DFT results

compound & symmetry & system & method & remark & result & measured \\
\hline
CdHgSeTe & P3m1 & -1.5% uniaxial strain along [0001], other dimensions held & PET-OMAD-S (machine-learned potential) & - & frequency of the lowest Γ-point optical mode (negative values denote imaginary frequencies) 16.12 cm⁻¹ & - \\
alpha-sodium hydroxide & - & - & PBE+D3(BJ)-ATM & - & mean atomic volume 10 Å3/atom & NaOH (P21/m): volume 10.98 Å³/atom (diffraction) \\
CSiSnTi & R3m & - & r2SCAN+rVV10 & doubtful: it includes the strain energy of another functional's geometry & heat of formation 0.3 eV/atom & - \\
GeO$_6$PbW & P2 & - & PBEsol & - & mean atomic volume 21 Å3/atom & - \\
bcc tungsten & - & - & GFN1-xTB (tight binding) & - & isotropic shear modulus μ (Hill approximation) 140.7 GPa; isotropic Young's modulus in the Voigt–Reuss–Hill (VRH) scheme 362.1 GPa; second-order elastic constant C$_{11}$ 424.7 GPa; second-order elastic constant C$_{12}$ 212.7 GPa; second-order elastic constant C$_{44}$ 170.1 GPa; Poisson's ratio from the Hill-averaged bulk and shear moduli 0.287 & shear modulus 148 GPa (polycrystal, 293 K), Young's modulus 400 GPa (bcc), C11 501 GPa (bcc, single crystal, 298 K), C12 199 GPa (single crystal, 298 K), C44 151 GPa (bcc, single crystal, 298 K), Poisson's ratio 0.28 (bulk) \\
AlB$_3$P$_4$ & Imm2 & - & PBE+D3(BJ) & - & mean atomic volume 17 Å3/atom & - \\
AlBPSb & P3m1 & at 4 GPa & PBEsol & - & calculated E$_g$ 0.0 eV & - \\
GeN$_4$Si$_2$ & P2$_1$/m & +1.6% biaxial strain in the (001) plane, other dimensions held & HSE06@PBE & - & calculated min. direct gap 4.708 eV & - \\
PrY & R-3m & - & WC & not the ground state & density of states within about 0.2 eV of the Fermi energy 6.325 states/eV per atom; Fermi velocity averaged over the Fermi surface 0.770 10⁵ m/s; near-E$_F$ spin polarization 78.20 %; largest on-site spin moment 2.243 μ_B & - \\
GaNaTe2 & I4/mcm & pressurized to 1 GPa & TASK & - & electron effective mass 0.24 mₑ & - \\
BiGeSbSe$_4$ & I$\bar{4}$m2 & at 3 GPa & PBEsol & - & volume change -4.679 % & - \\
Mg3SbBi & P3m1 & +1.6% biaxial strain in the (0001) plane & MACE-MPA-0 (machine-learned potential) & - & mean atomic volume 29 Å3/atom & - \\
cesium nickel tin oxide (CsNiSnO$_4$) & P2$_1$ & - & r2SCAN & - & magnetic moment 0.0 μ_B/atom & - \\
lithium magnesium gallium oxide (LiMg$_6$GaO$_8$) & P4/mmm & - & HSE06 & - & calculated min. direct gap 4.853 eV & - \\
tantalum titanium silicide (TaTi$_3$Si$_4$) & Pmmm & at 4.5 GPa & PBEsol & - & density of states within about 0.2 eV of the Fermi energy 0.546 states/eV per atom & - \\
cadmium magnesium sulfide (CdMg$_4$S$_5$) & R3m & - & PBEsol & - & mean atomic volume 23 Å3/atom & - \\